First-principles data

Within HSE06+D3, CF5NS2 in No. 2 (-1% biaxial strain in the (100) plane) is found to have a maximum distance from C to its first-shell neighbors of 1.216 Å.
K4Na2PBi in No. 187 (on the lattice of K4Na2AsBi) was studied in PET-MAD-S 1.6 (machine-learned potential), where its elastic stiffness c44 equals 8.90 GPa, its Poisson's ratio (Voigt–Reuss–Hill average) equals 0.229, its v_L (polycrystal) equals 3.128 km/s, its transverse acoustic velocity v_T in polycrystalline form equals 1.855 km/s and its Θ_D (elastic) equals 185.4 K.
Within r²SCAN, Sr4Ni3PdIn4 in No. 6 (-2% biaxial strain in the (010) plane) is found to have an atomic volume of 23.3 Å3/atom.
C32H34N2O2Te2 in No. 2 was studied in r2SCAN+rVV10, where its atomic volume equals 9.2 Å3/atom.
ScGeNO2 in I212121 was studied in TM, where its CBM effective mass equals 0.53 mₑ.
wurtzite AlAs in P63mc was studied in PBEsol+D3, where its atomic volume equals 22.9 Å3/atom. Experiment gives AlAs (F-43m) a volume of 22.67 Å³/atom (diffraction).
Within GGA-PBEsol, Li3SO4F in No. 215 is found to have an elastic stiffness c11 of 79.57 GPa, an elastic stiffness c12 of 61.91 GPa and an elastic stiffness c44 of -184.0 GPa.
Within r2SCAN+D3(BJ), Al2Te2S3 in No. 12 (on the lattice of Ga2Te2S3) (remark: doubtful: two programs disagree under rev-vdW-DF2) is found to have a CBM effective mass of 0.63 mₑ.